DFT results

We ran PET-MAD-S 1.6 (machine-learned potential) on Ti2CN4 in P-3m1, trigonal and found that its C44 is 20.39 GPa, its Poisson's ratio (Hill) is 0.426, its longitudinal acoustic velocity (polycrystalline average) is 7.684 km/s, its transverse acoustic velocity vT in polycrystalline form is 2.755 km/s and its Debye temperature (elastic) is 425.1 K.
We ran DD-r²SCANH on AuGaS2 in R-3m, rhombohedral (on the lattice of AuAlS2) and found that its calculated E_gap is 1.5 eV.
We ran vdW-DF-C09 on SrMg2H6 in P-31m, trigonal (-0.75% biaxial strain in the (11-20) plane) and found that its volume per atom is 13 Å³ per atom.
We ran r2SCAN meta-GGA on HfSnO4 in Cmmm, orthorhombic (at 6 GPa) and found that its longest Sn–neighbour distance in the first coordination sphere is 2.064 Å and its dilatation ΔV/V is -2.559 %.
We ran GGA-PBEsol on Sc2RuAl in Fm-3m, cubic and found that its E_form is -0.5 eV atom⁻¹.
We ran SOGGA11 on Cu2SnGeP4 in I-4, tetragonal and found that its E_form is 0.0 eV atom⁻¹.
When CsLi2P in R-3m, rhombohedral is calculated with PBEsol+D3(BJ), the reciprocal of the direction-averaged inverse hole effective mass is 0.426 m0, the VRH shear modulus G is 18.69 GPa, the Hill-averaged Young's modulus is 45.02 GPa, the C11 is 79.01 GPa and the C12 is 11.07 GPa.
We ran DFT-LDA on Ti3Ge in Pm-3n, cubic and found that its lowest zone-centre optic mode frequency (negative when imaginary) is 137.9 cm-1.
We ran HISS on K2NaCuF6 in Fm-3m and found that its volume per atom is 14 Å³ per atom.
When ScZrTi2P2 in I4mm, tetragonal is calculated with TM, the E_form is -1.2 eV atom⁻¹.
When MgZr4Cu in P4/mmm is calculated with GGA-PBEsol, the C33 is 110.9 GPa, the C44 is 56.22 GPa, the ħω_p (directional average) is 2.917 eV, the in-plane Drude plasma frequency is 3.196 eV, the c-axis unscreened plasma energy is 2.259 eV and the product of resistivity and electron mean free path, averaged over directions is 20.01 10⁻¹⁶ Ω m².
We ran PET-OMat-S (machine-learned potential) on SrCaPb2TeS3 in Pm, monoclinic and found that its E_form is -1.2 eV atom⁻¹.
When monoclinic ZrO2 in P2_1/c, monoclinic (-3.6% uniaxial strain along [010], other dimensions held) is calculated with HSE06 hybrid DFT, the calculated E_gap is 5.6 eV. Experiment gives unstrained ZrO2 (P21/c) a band gap of 5.5 eV.
When SrZn2GaSi in I4mm, tetragonal is calculated with optB86b-vdW, the mean density of states in a window of roughly ±0.2 eV centred on EF is 0.249 states/eV per atom.
We ran HSEsol on HgAsAlSeTe3 in P1, triclinic (remark: without LO-TO splitting) and found that its highest-frequency Γ mode without LO–TO splitting is 404 cm-1.
When LaPbSbO6 in P312, trigonal is calculated with GGA-PBEsol, the calculated E_gap is 2.2 eV.
We ran LAK on LaYGa2 in Amm2, orthorhombic and found that its calculated E_gap is 0.0 eV.
When HfAu4 in I4/m (+1% uniaxial strain along [001]) is calculated with GGA-PBEsol, the volume per atom is 17 Å³ per atom.
We ran HSE06+D3 on α-KrF2 in I4/mmm (at 8 GPa) and found that its volume per atom is 15 Å³ per atom.
When CuGaSnTe4 in I-4, tetragonal is calculated with evGW@r²SCAN, the calculated E_gap is 1.0 eV.
We ran PBEsol+SOC on WNi in P4/mmm (on the lattice of WIr) and found that its total magnetic moment per atom is 0.0 μB per atom.
We ran GGA-PBEsol on TaNbCN in Pmn21 and found that its Debye temperature (elastic) is 580.7 K.
When Ag2PtCu2Al3 in Cmm2, orthorhombic is calculated with GGA-PBEsol, the mean density of states in a window of roughly ±0.2 eV centred on EF is 0.300 states/eV per atom, the VRH shear modulus G is 35.11 GPa, the Hill-averaged Young's modulus is 96.93 GPa, the Poisson's ratio (Hill) is 0.381, the longitudinal acoustic velocity (polycrystalline average) is 4.530 km/s and the transverse acoustic velocity vT in polycrystalline form is 1.989 km/s.
We ran OFR2 on CaAg2Se2 in P-3m1 and found that its reciprocal of the direction-averaged inverse hole effective mass is 0.291 m0.
We ran EAM (force field) on Ta2W4Ti in R-3m and found that its C44 is 92.76 GPa, its Poisson's ratio (Hill) is 0.301, its longitudinal acoustic velocity (polycrystalline average) is 4.703 km/s, its transverse acoustic velocity vT in polycrystalline form is 2.511 km/s and its Debye temperature (elastic) is 326.9 K.
We ran GGA-PBEsol on CoPtAl5 in Cm, monoclinic (on the lattice of CoNiAl5) and found that its mean density of states in a window of roughly ±0.2 eV centred on EF is 0.385 states/eV per atom.
We ran vdW-DF3-opt2 on KIrTe2 in P63/mmc (remark: without LO-TO splitting) and found that its highest-frequency Γ mode without LO–TO splitting is 178 cm-1.
When ZrPtSSe3 in P3m1, trigonal is calculated with HSE06+D3(BJ), the calculated direct gap Eg,dir is 0.991 eV.
We ran PET-OMAD-S (machine-learned potential) on Pb3Sn3S2Se4 in P-3m1, trigonal and found that its E_form is -0.5 eV atom⁻¹.
We ran PET-OMat-S (machine-learned potential) on Cs2CaS2 in Ibam, orthorhombic and found that its volume per atom is 39 Å³ per atom.
We ran PET-OMat-S (machine-learned potential) on chalcostibite CuSbS2 (-1% uniaxial strain along [001]) and found that its volume per atom is 21 Å³ per atom. Experimentally, unstrained CuSbS2 (Pnma) has a volume of 20.69 Å³/atom (diffraction).
We ran r2SCAN meta-GGA on Ga2O3 in Ia-3, cubic (at 6 GPa) and found that its a-axis lattice constant is 9.183 Å, its crystal density is 6.432 g/cm³, its mean NN distance is 1.922 Å, its minimum first-shell distance around O is 1.916 Å, its longest O–neighbour distance in the first coordination sphere is 2.019 Å and its dilatation ΔV/V is -2.607 %. In experiments on Ga2O3 (Ia-3), a = 9.255 Å (film, X-ray diffraction). In experiments on Ga2O3 (α, R-3c) at ambient pressure, the density is 6.46 g/cm³.